DFT results

When Cu$_5$Zn [P$\bar{3}$m1, No. 164] (+2.4% biaxial strain in the (11-20) plane) is calculated with PBEsol, the mean atomic volume is 12.0 Å³ per atom.
When In2GaAlSbAs3 [Pmm2] (-2% uniaxial strain along [010]) is calculated with PBEsol, the mean atomic volume is 26.5 Å³ per atom.
We ran LDA on BaSrZr$_2$O$_6$ [P4/mmm, No. 123] and found that its mean atomic volume is 14.1 Å³ per atom.
We ran PET-OMAD-S (machine-learned potential) on NbW$_3$ [P2/m, No. 10] and found that its mean atomic volume is 16.1 Å³ per atom.
We ran PBEsol on SnIn$_2$Se$_4$ [I$\bar{4}$m2, No. 119] and found that its mean atomic volume is 25.6 Å³ per atom.
When AgInAsCl [P3m1, No. 156] (-2% biaxial strain in the (0001) plane) is calculated with PET-MAD-S 1.6 (machine-learned potential), the mean atomic volume is 27.4 Å³ per atom.
We ran PET-OMAD-S (machine-learned potential) on NbWO$_5$ [I4mm, No. 107] and found that its mean atomic volume is 18.3 Å³ per atom.
When HfZrSnGeO$_8$ [Pm, No. 6] is calculated with PBEsol, the mean atomic volume is 11.7 Å³ per atom.
We ran GFN1-xTB (tight binding) on Bi$_6$Te$_5$Se [P3m1, No. 156] (+2% uniaxial strain along [1-100]) and found that its mean atomic volume is 30.2 Å³ per atom.
When fluorite-type CoSi$_2$ [Fm$\bar{3}$m, No. 225] (at 10 GPa) is calculated with GFN1-xTB (tight binding), the mean atomic volume is 13.0 Å³ per atom. Measurements on CoSi2 (Fm-3m) at ambient pressure find a volume of 12.87 Å³/atom (diffraction).
When GeSi$_2$C$_3$ [C2/m, No. 12] is calculated with PET-OMAD-S (machine-learned potential), the mean atomic volume is 11.6 Å³ per atom.
When TiSeTe [P-6m2] is calculated with rev-vdW-DF2, the mean atomic volume is 24.4 Å³ per atom.
When CaSc$_2$ZrO$_6$ [P2$_1$/c, No. 14] is calculated with rigid-ion Morse (force field), the mean atomic volume is 12.8 Å³ per atom.
We ran PBEsol on stannite Ag$_2$ZnSnS$_4$ (+1.5% biaxial strain in the (110) plane) and found that its mean atomic volume is 22.6 Å³ per atom.
When Ba$_3$Zr$_2$TiO$_9$ [P$\bar{3}$m1, No. 164] is calculated with rigid-ion Morse (force field), the mean atomic volume is 14.1 Å³ per atom.
We ran r2SCAN on Pb$_2$SnZrO$_6$ [P4/mmm, No. 123] and found that its mean atomic volume is 14.0 Å³ per atom.
When MgZn$_4$S$_3$Se$_2$ [R3m, No. 160] is calculated with vdW-DF-cx, the mean atomic volume is 22.1 Å³ per atom.
We ran PBE on zinc-blende AlAs [F$\bar{4}$3m, No. 216] (+1.6% biaxial strain in the (110) plane) and found that its mean atomic volume is 24.1 Å³ per atom. When unstrained AlAs (F-43m) is measured, the volume is 22.67 Å³/atom (diffraction).
When FeWSn$_2$ [P2$_1$, No. 4] (+0.8% biaxial strain in the (010) plane) is calculated with PBEsol, the mean atomic volume is 17.8 Å³ per atom.
When NiGaAs [F$\bar{4}$3m, No. 216] is calculated with r2SCAN, the mean atomic volume is 15.3 Å³ per atom.
We ran PBEsol on Pt$_4$S$_3$Se$_3$Te$_2$ [Pm, No. 6] and found that its mean atomic volume is 20.5 Å³ per atom.
When Co$_3$NiSiGe [Pm, No. 6] (+4.5% biaxial strain in the (010) plane) is calculated with PET-OMat-S (machine-learned potential), the mean atomic volume is 11.7 Å³ per atom.
When Zr$_2$TaTiSi$_4$ [Pm, No. 6] (+1% uniaxial strain along [100]) is calculated with PET-OMat-S (machine-learned potential), the mean atomic volume is 16.5 Å³ per atom.
We ran PET-OMAD-S (machine-learned potential) on ordered PtGe$_{0.25}$Si$_{0.75}$ [Pmc2$_1$, No. 26] (+2% uniaxial strain along [010]) and found that its mean atomic volume is 15.3 Å³ per atom.